First-principles data

Cd1 Cu1 Ge2 O6 in R3 was studied in DFT-LDA, where its net spin moment equals 0.10 μ_B/atom. Ag3Sn in I4/mmm was studied in PET-OMat-S (machine-learned potential), where its V/N equals 19.4 Å3/atom. Measurements on Ag3Sn (Pmmn) find a volume of 18.49 Å³/atom (diffraction). Within DFT (PBEsol), Co1 Li2 Se2 in P4̄m2 (remark: not the ground state) is found to have a density ρ of 4.052 g/cc, an average distance from each atom to its closest neighbor of 2.447 Å, a lattice constant a of 3.958 Å, a c-axis length of 6.037 Å and a mean bond length between the Co site and its 4 nearest neighbours of 2.418 Å. Cu1 Mg1 P1 in Pnma (+1% (100) biaxial strain) was studied in SevenNet-l3i5 (machine-learned potential), where its V/N equals 15.1 Å3/atom. Within MACE-MPA-0 (machine-learned potential), C1 N2 Zr3 in C2/m (+5.4% [001]/[010] shear strain) is found to have an energy relative to the unstrained structure of 17.97 meV/atom and a shear stress σs of 8.422 GPa. Within r2SCAN meta-GGA, CoPt2NiSi4 in Pm is found to have a theoretical bandgap energy of 0.00 eV. Mg2 O6 Sn1 Ti1 in Pmm2 was studied in DFT (PBE), where its me* equals 0.49 m₀. Within rigid-ion Morse (force field), anatase-type SnO₂ (remark: without LO-TO splitting) is found to have a maximum zone-center phonon frequency (no LO-TO splitting) of 772 cm^-1. As measured, SnO2 (rutile, P42/mnm) has a highest zone-centre phonon of 776 cm⁻¹ (B2g Raman). Within WC, pyrophanite (MnTiO₃) in R3̄ (in the ZnTiO₃ lattice) is found to have a net spin moment of 1.00 μ_B/atom. As in Pm-3m was studied in DFT (PBEsol) (remark: doubtful), where its average DOS within approximately ±0.2 eV of the Fermi level equals 0.403 states/eV per atom. Ga1 Ni12 Ti3 in P6̄m2 was studied in DFT (PBE), where its lattice constant a equals 5.085 Å and its c-axis length equals 8.286 Å. Janus SnSSe was studied in optB88-vdW, where its theoretical bandgap energy equals 0.70 eV. Measurements on SnSSe (alloy, P-3m1) find a band gap of 1.59 eV (nanostructure, diffuse reflectance).